Computed values

Task: estimate the PET-OMAD-S (machine-learned potential) result for PbPtSeTe [#123] (remark: without LO-TO splitting).
Answer: highest zone-center phonon 173 cm-1

Q: What does optB88-vdW give for As2NbTa [#44] (remark: without LO-TO splitting)?
A: The highest zone-center phonon is 263 cm-1.

Task: estimate the GFN1-xTB (tight binding) result for MoNbS3Se [#156] (remark: without LO-TO splitting).
Answer: highest zone-center phonon 390 cm-1

Task: estimate the PET-OMat-S (machine-learned potential) result for PSbScTa [#187] (remark: without LO-TO splitting).
Answer: highest zone-center phonon 375 cm-1

Task: estimate the GGA-PBEsol result for alpha-cristobalite silicon dioxide (+2.25% shear strain between [110] and [001]) (remark: without LO-TO splitting).
Answer: highest zone-center phonon 1177 cm-1
Measurements on unstrained SiO2 (P41212) find a highest zone-centre phonon of 1196 cm⁻¹ (powder, infrared spectroscopy).

Q: What does GGA-PBEsol give for AlO6ScY2 [#187] (at 6 GPa) (remark: without LO-TO splitting)?
A: The highest zone-center phonon is 859 cm-1.

Task: estimate the vdW-DF-C09 result for half-Heusler lithium zinc phosphide (remark: without LO-TO splitting).
Answer: highest zone-center phonon 383 cm-1
Measurements on it find a highest zone-centre phonon of 363 cm⁻¹ (Raman scattering).

Task: estimate the MACE-MPA-0 (machine-learned potential) result for GeNiPt3Si3 [#6] (remark: without LO-TO splitting).
Answer: highest zone-center phonon 404 cm-1